| Crystal | Symmetry | Functional | Remark | Highest zone-center phonon [cm-1] | experiment |
|---|---|---|---|---|---|
| tetragonal InTaO4 | I4_1md, #109 | r2SCAN | without LO-TO splitting | 835 | InTaO4 (P2/c): highest zone-centre phonon = 829 cm⁻¹ (powder, Raman scattering) |
| monoclinic Sr2NbMoO6 | C2/m, #12 | r²SCAN+U | has imaginary modes; without LO-TO splitting | 796 | - |
| hexagonal CaLa4Si3O13 | P6_3, #173 | r2SCAN | without LO-TO splitting | 1014 | - |
| monoclinic CoFeP4O12 | C2/c, #15 | r²SCAN+U | without LO-TO splitting | 1326 | - |
| monoclinic Ca7NbSi2N9 | P2_1/m, #11 | r2SCAN | without LO-TO splitting | 899 | - |
| ilmenite-type NaBiO3 | - | r2SCAN | without LO-TO splitting | 567 | - |
| monoclinic Zn2MnPd2O8 | C2/m, #12 | r2SCAN | without LO-TO splitting | 678 | - |
| cubic Mg4P6ON12 | I-43m, #217 | r2SCAN | without LO-TO splitting | 1144 | - |
| monoclinic MnTaO4 | P2/c, #13 | r²SCAN+U | has imaginary modes; without LO-TO splitting | 800 | - |
| zinc-blende HgS | - | r²SCAN+rVV10 | without LO-TO splitting | 166 | HgS (F-43m): highest zone-centre phonon = 177 cm⁻¹ (film, optical spectra) |
| Sr4V2O9 | P-3c1 | r2SCAN | has imaginary modes; without LO-TO splitting | 743 | - |
| monoclinic SrCuGaF6 | C2, #5 | r2SCAN | without LO-TO splitting | 537 | - |
| monoclinic Zn3Se2S | Cc, #9 | r2SCAN | without LO-TO splitting | 307 | - |
| tetragonal Cs4TeSe | P4/mmm, #123 | r²SCAN+rVV10 | without LO-TO splitting | 97 | - |
| Cu2MgSe2 | R-3m | r2SCAN | without LO-TO splitting | 303 | - |
| monoclinic CaY2IrO6 | P2_1/c, #14 | r2SCAN | has imaginary modes; without LO-TO splitting | 671 | - |